compound; space group; case; functional; result; experiment
beta-Y2Si2O7; C2/m, no. 12; pressure: 3 GPa; HSE06; theoretical minimum vertical band gap 6.694 eV; -
BSe; R-3m, no. 166; pressure: 1 GPa; HSE03; "theoretical minimum vertical band gap 3.740 eV; hole eff. mass (directional harmonic avg.) 0.519 m_e"; -
Sc2S2Se; R-3m, no. 166; -; HSEsol; "theoretical minimum vertical band gap 3.180 eV; hole eff. mass (directional harmonic avg.) 0.860 m_e"; -
Zn2TlAlCl4; Cm, no. 8; lattice parameters set to Hg2TlAlCl4 values; HSE06; theoretical minimum vertical band gap 1.354 eV; -
C5H7N11O6; P-1, no. 2; pressure: 2 GPa; DD-r²SCANH; theoretical minimum vertical band gap 4.258 eV; -
MgCu2SiS4; Pmn21; +0.75% biaxial strain in the (100) plane; HSE06; "theoretical minimum vertical band gap 3.066 eV; energy difference ΔE with respect to the unstrained lattice 0.726 meV/atom; mean biaxial stress (tension positive) 0.903 GPa"; unstrained MgCu2SiS4 (Pmn21): band gap 3.2 eV (powder, UV/Vis/NIR diffuse reflectance)
NaH; P63mc, no. 186; lattice parameters set to AgH values; HSE06; theoretical minimum vertical band gap 5.931 eV; -
BaSr2CaS4; Cmmm, no. 65; biaxially strained by -3% in the (001) plane, cell otherwise fixed; PBE0; theoretical minimum vertical band gap 3.803 eV; -
Sr3Ga2O6; R-3c, no. 167; -; DD-r²SCANH; theoretical minimum vertical band gap 5.082 eV; -
Ba2In2O5; Ima2, no. 46; (001) in-plane biaxial strain of -0.5%; revTPSS; theoretical minimum vertical band gap 1.044 eV; Ba2In2O5 (Ima2): optical gap 2.94 eV (at an unstated temperature, by diffuse reflectance spectroscopy, on a polycrystal)
HfTiO4; Pm, no. 6; -; HSE06; "theoretical minimum vertical band gap 4.288 eV; hole eff. mass (directional harmonic avg.) 1.194 m_e; polycrystalline shear modulus in the Voigt-Reuss-Hill approximation 92.17 GPa; E_Hill 244.0 GPa; νH 0.324; longitudinal wave speed cL in a polycrystal 6.704 km/s"; -
C10H12N2O8S2; P-1; at 1 GPa; rVV10; theoretical minimum vertical band gap 3.401 eV; -
BaTa2Sb2O11; Cm, no. 8; -; vdW-DF-cx; theoretical minimum vertical band gap 2.600 eV; -
InAl4N2P3; R3m, no. 160; (0001) in-plane biaxial strain of +2%; GW (G₀W₀@r²SCAN); theoretical minimum vertical band gap 1.015 eV; -
triclinic Mg2V2O7; -; (001) in-plane biaxial strain of -3%; M06-SX; theoretical minimum vertical band gap 5.476 eV; -
Ba3SrNb2O9; P-3m1, no. 164; +2.4% strain along [11-20], no Poisson relaxation; HSE06; theoretical minimum vertical band gap 4.418 eV; -
Zr2Ag2ZnF14; C2/m; -; B1WC; theoretical minimum vertical band gap 1.597 eV; -
C14H24Ge2; C2/m, no. 12; pressure: 2 GPa; HSE06+D3; theoretical minimum vertical band gap 5.645 eV; -
Rb2K2AgAuAs2; Pm, no. 6; -; r2SCAN; theoretical minimum vertical band gap 1.388 eV; -
RbTaCl6; Cmme, no. 67; pressure: 2.5 GPa; HSE06@PBE; theoretical minimum vertical band gap 2.749 eV; -
TiSi4C5; R3m, no. 160; -; PBEsol; theoretical minimum vertical band gap 1.235 eV; -
BaSnF6; Fm-3m, no. 225; (111) in-plane biaxial strain of +0.8%; B3LYP; theoretical minimum vertical band gap 8.268 eV; -
BaMoO4; I41/amd, no. 141; -; PBEsol; theoretical minimum vertical band gap 3.942 eV; BaMoO4 (scheelite, I41/a): optical gap 4.47 eV (powder, ball-milled 30 min at 850 rpm, crystallite size 27 nm, UV-Vis absorption)
UCdO4; R-3m; -; HSE06; "theoretical minimum vertical band gap 3.781 eV; hole eff. mass (directional harmonic avg.) 1.512 m_e"; -
LiBSe2; I-42d; -0.5% uniaxial strain along [001]; DD-r²SCANH; "theoretical minimum vertical band gap 3.275 eV; median ħω of optical transitions 7.331 eV"; -
C14H14N4O6; P-1, no. 2; -; DD-RSH-CAM; theoretical minimum vertical band gap 6.106 eV; -
PbHgSSe; P3m1, no. 156; -; HSEsol; "theoretical minimum vertical band gap 1.293 eV; hole eff. mass (directional harmonic avg.) 0.522 m_e"; -
Cs2InBiBr6; Fm-3m, no. 225; -; HSE06; "theoretical minimum vertical band gap 1.346 eV; hole eff. mass (directional harmonic avg.) 0.111 m_e"; -
Ga4Al3Sb3As4; Imm2, no. 44; -; PBEsol; theoretical minimum vertical band gap 0.283 eV; -
Cs2SiF6; Fm-3m, no. 225; (111) in-plane biaxial strain of -1%; sX-LDA; theoretical minimum vertical band gap 9.359 eV; -
In3AlP3As; Pmm2, no. 25; lattice parameters set to Ga3AlP3As values; HSE06; theoretical minimum vertical band gap 2.020 eV; -
As3N5; C2/c, no. 15; pressure: 5 GPa; PBEsol+D3(BJ); theoretical minimum vertical band gap 2.086 eV; -